| compound | symmetry | case | method | remark | result | measured |
|---|---|---|---|---|---|---|
| GaN5Sc4 | C2/m | - | DFT (PBE) | - | hole mass (harmonic mean over directions) 0.439 m_e | - |
| Si4TiVZr2 | Pmm2 | under 9 GPa | DFT (PBEsol) | - | density of states within about 0.2 eV of the Fermi level 0.493 states/eV per atom | - |
| zinc diselenide | Pa-3 | lattice fixed to that of CdSe2 | WC | - | bulk modulus 33 GPa | - |
| KLiNb2O6 | R3 | - | PBEsol0 | - | calculated band gap 4.8 eV | - |
| antimony | Pm-3m | - | DFT-LDA | - | volume 28 Å³/atom | volume 31.55 Å³/atom (diffraction) |
| Ga2NP | R3m | -2.4% uniaxial deformation along [0001], cell otherwise fixed | DFT-LDA | - | density of states within about 0.2 eV of the Fermi level 0.064 states/eV per atom; energy relative to the unstrained cell 7.127 meV/atom; uniaxial stress, positive in tension -6.501 GPa | - |
| Ga4S2SeTe | P3m1 | - | DFT-LDA | - | shear modulus (Hill average) 20.55 GPa; Young's modulus (Hill average) 51.16 GPa; elastic constant C11 103.0 GPa; elastic constant C12 28.47 GPa; elastic constant C13 13.73 GPa | - |
| GaGeOSc | R-3m | lattice fixed to that of ScAlGeO | DFT (PBEsol) | - | density of states within about 0.2 eV of the Fermi level 0.123 states/eV per atom | - |
| O3PrSm | P3m1 | - | DFT (PBEsol) | - | net moment 1.4 μB/atom | - |
| Cd4Hg2S5Se | P3m1 | (11-20)-plane biaxial strain: +3% | DFT (PBE) | - | energy relative to the unstrained cell 12.07 meV/atom; mean in-plane stress, positive in tension 2.333 GPa | - |
| MoS4W | - | ultrathin sheet, uniaxially strained in-plane by +3%, normal to a shortest lattice vector | DFT (PBEsol) | - | energy relative to the unstrained cell 10.20 meV/atom; uniaxial stress, positive in tension 3.851 N/m | - |
| La2MnCoSi2 | P-4m2 | +2% biaxial strain in the (001) plane | DFT (PBE) | - | net moment 0.1 μB/atom | - |
| CoNiPdSi6 | P3m1 | - | revTPSS | - | density of states within about 0.2 eV of the Fermi level 0.204 states/eV per atom | - |
| Al2As3In | P3m1 | - | PET-OMAD-S (machine-learned potential) | - | volume 25 Å³/atom | - |
| GaN2Sc | R-3m | +3% strain applied along the [11-20] axis | DFT-LDA | - | hole mass (harmonic mean over directions) 0.648 m_e | - |
| HfSe8Zr3 | P-3m1 | (0001)-plane biaxial strain: -0.8% | HSE06+D3(BJ)-ATM | doubtful: the step to a band edge, which was taken from another method's bands, may not hold here | calculated smallest direct gap 0.846 eV | - |
| Al2Ti | I4/mmm | - | DFT (PBEsol) | - | resistivity times mean free path, ρλ (in the basal plane) 12.34 10⁻¹⁶ Ω m²; resistivity times mean free path, ρλ (along c) 13.71 10⁻¹⁶ Ω m² | - |
| C5Mo2TaW2 | P3m1 | under 6 GPa | DFT (PBE) | - | change in volume -1.653 % | - |
| Pb2Pd | I4/mcm | - | DFT (PBEsol) | - | density of states within about 0.2 eV of the Fermi level 0.508 states/eV per atom | - |
| AlAs2Ga2Sb | I-4m2 | - | DFT (PBE) | doubtful: the gap is so narrow that the bands may be crossed or inverted | calculated band gap 0.1 eV | - |
| S2SnZn | P4/mmm | - | DFT (PBEsol) | - | energy of formation -0.4 eV/atom | - |
| Ba2ZrPbO6 | Fm-3m | +1.5% biaxial strain in the (111) plane | DFT (PBE) | - | hole mass (harmonic mean over directions) 1.273 m_e | - |
| niobium nitride | Fm-3m | - | r²SCAN+SOC | doubtful: it includes the strain energy of another functional's geometry | energy relative to the WC type structure 225.2 meV/atom | - |
| PtS2 | - | sheet | HSE06 hybrid DFT | - | electron affinity 4.4 eV | - |
| CoPdSi2 | P2_1 | lattice fixed to that of CoNiSi2 | r²SCAN+rVV10 | - | calculated band gap 0.0 eV | - |
| O9Ti4Y2 | R3 | - | DFT (PBEsol) | - | volume 11 Å³/atom | - |
| alpha-C2SiTi3 | - | (0001)-plane biaxial strain: -0.8% | CHGNet 0.3.0 (machine-learned potential) | - | volume 12 Å³/atom | unstrained C2SiTi3 (P63/mmc): volume 12.06 Å³/atom (diffraction) |
| 1T-HfSe2 | P-3m1 | - | HSE03 | - | calculated band gap 0.8 eV | band gap 1.13 eV |
| NiSiTi | F-43m | (110)-plane biaxial strain: -1.2% | DFT (PBE) | - | density 5.247 g/cm³; mean distance to the nearest neighbour 2.388 Å; shortest distance from Ni to its first shell of neighbours 2.387 Å; longest distance from Ni to its first shell of neighbours 2.414 Å; strain normal to the (110) plane 0.775 % | - |
| AgTe | F-43m | - | DFT (PBEsol) | without LO-TO splitting | top optical phonon 148 cm-1 | - |
| MgCoTe4 | P21/c | - | DFT (PBEsol) | - | volume 24 Å³/atom | - |
| FePd3Zr2 | R-3m | - | optB86b-vdW | - | volume 17 Å³/atom | - |